{"compound": "c-Zr3N4", "space_group": "I-43d, No. 220", "system": "r2SCAN-optimized structure", "expt.": "band gap 1.6 eV (cubic (c-Zr3N4))", "method": "r²SCAN with independent particles and HSE06's gap, where absorption reaches 1 per μm", "theoretical optical gap [eV]": 2.52}
{"compound": "cubic SnTe", "expt.": "bulk modulus 42 GPa (rock-salt)", "method": "HSEsol", "bulk modulus [GPa]": 47}
{"compound": "MoI2", "space_group": "Cmce, No. 64", "expt.": "volume 34.64 Å³/atom (diffraction)", "method": "optB86b-vdW", "volume [Å³ per atom]": 35}
{"compound": "K3Cu3Th2S7", "space_group": "Cmcm, No. 63", "method": "AM05", "lattice constant a [Å]": 4.018, "lattice constant b [Å]": 14.305, "lattice constant c [Å]": 24.388}
{"compound": "HfGeO4", "space_group": "I41/a", "method": "HSE06+D3", "elastic constant C33 [GPa]": 368, "elastic constant C44 [GPa]": 90.4, "elastic constant C66 [GPa]": 115}
{"compound": "Tl2Te3", "space_group": "Cc", "expt.": "Tl2Te3 (C2/c): formation enthalpy -90.2 kJ/mol (at 298 K, by electromotive force measurements)", "method": "vdW-DF-cx", "energy of formation [eV per atom]": -0.1}
{"compound": "MnAl2O4 spinel", "expt.": "C44 124.9 GPa (single crystal, Brillouin scattering)", "method": "B3LYP", "elastic constant C33 [GPa]": 270, "elastic constant C44 [GPa]": 115, "elastic constant C66 [GPa]": 115}
{"compound": "Na2WO4", "space_group": "Fd-3m", "expt.": "formation enthalpy -1544.7 kJ/mol (single crystal, 298.15 K, solution calorimetry)", "method": "HSEsol", "energy of formation [eV per atom]": -2.2}
{"compound": "wolframite-type MgWO4", "space_group": "P2/c", "system": "on the r2SCAN structure", "expt.": "band gap 4.06 eV (wolframite, monoclinic)", "method": "r²SCANh", "theoretical band gap [eV]": 4.6}
{"compound": "Mn2SiO4", "space_group": "Pnma, No. 62", "expt.": "longitudinal speed of sound 6.988 km/s (olivine, single crystal, 298 K, Hill average of single-crystal constants, resonance), transverse speed of sound 3.634 km/s (300 K, isotropic average, from elastic constants), Debye temperature 535 K (300 K, from elastic constants)", "method": "DFT-PBE", "longitudinal speed of sound [km/s]": 6.39, "transverse speed of sound [km/s]": 3.08, "Debye temperature [K]": 447}
{"compound": "rock-salt EuS", "expt.": "C11 131 GPa (cubic, 77 K), C12 11 GPa (cubic, 77 K)", "method": "DFT-PBE", "isotropic shear modulus [GPa]": 39.2, "isotropic Young's modulus [GPa]": 94.0, "isotropic Poisson's ratio": 0.197, "elastic constant C11 [GPa]": 134, "elastic constant C12 [GPa]": 10.6, "elastic constant C13 [GPa]": 10.6}
{"compound": "NaCl-type ThN", "expt.": "volume 17.07 Å³/atom (diffraction)", "method": "DFT-r2SCAN", "volume [Å³ per atom]": 17}
{"compound": "AsI3", "space_group": "R-3, No. 148", "expt.": "a = 7.193, c = 21.372 Å", "method": "optB88-vdW", "remark": "it relaxed far from the starting structure", "lattice constant a [Å]": 7.179, "lattice constant c [Å]": 20.275}
{"compound": "cubic spinel ZnGa2O4", "system": "r2SCAN-optimized structure", "expt.": "refractive index 1.936 (spinel, single crystal, at 800 nm, ellipsometry)", "method": "r²SCAN with independent particles and HSE06's gap, at long wavelengths", "refractive index": 1.88, "birefringence": 0.000}
{"compound": "K2Si2O5", "space_group": "Cc, No. 9", "method": "r²SCAN0", "theoretical least direct gap [eV]": 7.29}
{"compound": "K3NaSn3Se8", "space_group": "P4/nbm, No. 125", "system": "cell and ions relaxed in r2SCAN+rVV10", "method": "HISS", "theoretical least direct gap [eV]": 2.77}